Calculated properties

| crystal | space group | system | theory | remark | result | observed |
|---|---|---|---|---|---|---|
| trigonal AuCuSn2 | P-3m1 | under biaxial strain of +3% in the (0001) plane | PBE | - | electronic DOS in a window of about ±0.4 eV centered on the Fermi energy 0.356 states/eV per atom | - |
| orthorhombic MoTe8W3 | Imm2 | -2.25% strain along [001], no Poisson relaxation | r2SCAN | - | calculated direct gap Eg,dir 1.024 eV | - |
| orthorhombic GaSe4Ta | Cmmm | - | vdW-DF | - | electronic DOS in a window of about ±0.2 eV centered on the Fermi energy 0.187 states/eV per atom | - |
| InSb | - | - | PBE | - | bulk modulus K 37 GPa | bulk modulus = 46.7 GPa |
| tetragonal Al2CoRh | P4/mmm | - | PBEsol | doubtful: it includes the strain energy of another functional's geometry | ΔEf -0.8 eV/atom | - |
| GaN | - | under biaxial strain of +3% in the (0001) plane | HSE06@PBE | - | calculated electronic band gap 2.8 eV | unstrained GaN (wurtzite, P63mc): band gap = 3.5 eV |
| Hf3ZrO8 | Pmm2 | - | SevenNet-0 (machine-learned potential) | - | V/N 11 A^3/atom | - |
| orthorhombic NbO5Ta | Pmm2 | uniaxial strain ∥ [001]: +1% | PBE | - | cell parameter a 3.854 angstrom; b-axis length 7.414 angstrom; lattice constant c 6.284 angstrom; ρ 6.546 g/cm³; average nearest-neighbour interatomic distance 1.941 angstrom; minimum first-shell coordination distance d_min of O 1.907 angstrom | - |
| rhombohedral Al4Cd | R-3m | - | PBE | - | calculated electronic band gap 0.0 eV | - |
| AlZrGeN | P-6m2 | at 1.5 GPa | rev-vdW-DF2 | - | electronic DOS in a window of about ±0.2 eV centered on the Fermi energy 0.305 states/eV per atom | - |
| hexagonal C2NbSi | P6_3mc | - | PET-OMat-S (machine-learned potential) | - | bulk modulus K 185 GPa | - |
| tetragonal GeO8SiZr2 | P-4m2 | under biaxial strain of +3% in the (100) plane | PBEsol | doubtful | directional harmonic mean hole mass ⟨1/mh*⟩⁻¹ 2.250 m0 | - |